r2SCAN+rVV10 predicts that the potassium barium copper antimonide KBaCu2Sb2 (P-3m1) has an average volume per atom of 29 Å3/atom. DFT (r2SCAN) predicts that HfZn (Pm-3m) has a net magnetization of 0.0 μB/atom. hybrid DFT (HSE06) gives RbHfNOF6 (P3m1) a calculated minimum vertical gap between the valence and conduction bands of 5.23 eV. As measured, AlN (4H, P63mc) has a band gap of 5.9 eV (film, 298 K, approximate value, epitaxial layer on 4H-SiC, reflectance spectra). hybrid DFT (HSE06) predicts that 4H-aluminum nitride (P63mc) has a calculated band gap of 5.3 eV. r2SCAN+rVV10 predicts that intermetallic ZrCoRuIn (F-43m) has a bulk modulus of 159 GPa. DFT (r2SCAN) predicts that RbTaVO5F (Cc) has a high-frequency dielectric constant ε∞ (r2SCAN) of 4.14. DFT (r2SCAN) predicts that Bi3S4Cl (R3m) has a net magnetization of 0.0 μB/atom. r2SCAN with the gap of HSE06, with independent particles gives the calcium aluminum carbide CaAl2C2 (P-3m1) (gap: HSE06) a film thickness required to reach an optical density of 3 at 193 nm of 73 nm, a thin-film refractive index (n) at λ = 193 nm of 2.76 and an Im(ñ) of the film at 193 nm of 1.40. DFT (r2SCAN) gives the (10-11) face of calcium metagermanate (R-3) a surface energy σ of 0.9 J m⁻². Experiment gives TaON (P21/c) a volume of 10.66 Å³/atom (diffraction). r2SCANh gives tantalum oxynitride (Pca21) an average volume per atom of 10 Å3/atom. strained cells' levels (r2SCAN, without spin-orbit coupling) predicts that the magnesium zinc arsenide MgZn2As2 (P-3m1) (temperature: 300, bands: hse06, carriers: electrons, doping: 19) has a conduction-band deformation potential of 2.7 eV. r2SCAN+D4 gives the platinum telluride PtTe (R-3m) a shear modulus of elasticity of 28 GPa and a Young's modulus of 74 GPa. r2SCANh predicts that SrGa2As2O (P63mc) (remark: without LO-TO splitting) has an ω_max(Γ) of 659 cm-1. hybrid DFT (HSE06) predicts that NdOF (P-62m) (remark: 4f levels left out) has a calculated minimum vertical gap between the valence and conduction bands of 4.06 eV and a calculated electronic band gap Eg with SOC included of 4.05 eV. hybrid DFT (HSE06) predicts that LiAg3Ti2Se6 (P31m) has a calculated minimum vertical gap between the valence and conduction bands of 1.15 eV. DFT (PBEsol) predicts that the (310) face of intermetallic CaCu2Al (Pna21) has a surface energy σ of 1.2 J m⁻².